Calculated properties

formula; symmetry; system; functional; remark; result; experiment
CuCrO2; P63/mmc; +1.5% isotropic strain within the (0001) plane; TM; -; largest local spin magnetic moment μ_spin 2.831 μ_B; unstrained CuCrO2 (R-3m): ordered moment = 2.8 μB (single crystal, for Cr, 5 K, neutron diffraction)
Ni5TlP; P4/mmm; -; PBEsol; without LO-TO splitting; top zone-centre optical mode 389 cm⁻¹; -
α-quartz SiO2; P3221; +2.4% shear strain between [11-20] and [0001]; Vashishta (force field); -; "ΔE vs. the undeformed cell 0.723 meV per atom; shear component of the stress tensor 0.761 GPa"; -
PtPdSb4; Imma; -; r2SCAN; -; atomic volume 23.9 Å³ per atom; -
MgHf2Pt4Zn; R-3m; +1.2% uniaxial strain parallel to [0001]; r2SCAN; -; "cell length a 4.532 Å; c-axis length 22.53 Å; density 15.26 g/cc; average nearest-neighbour interatomic distance 2.772 Å; min. Mg–1NN distance 2.771 Å; distance from Mg to its farthest first-shell neighbor 2.824 Å"; -
ZrTiTe4; P2/m; -2% uniaxial strain along [001]; v2-sregTM; doubtful; N(E) within ~0.2 eV of EF 0.334 states/eV per atom; -
GeC; P63/mmc; -3.6% uniaxial strain parallel to [0001]; LDA; -; minimum optical phonon frequency ω_min at the Γ point (imaginary modes negative) 28.58 cm⁻¹; -
RbCuMnTe2; I-4m2; -; PBEsol+SOC; -; "largest local spin magnetic moment μ_spin 4.149 μ_B; largest orbital moment magnitude on any atom 0.031 μ_B"; -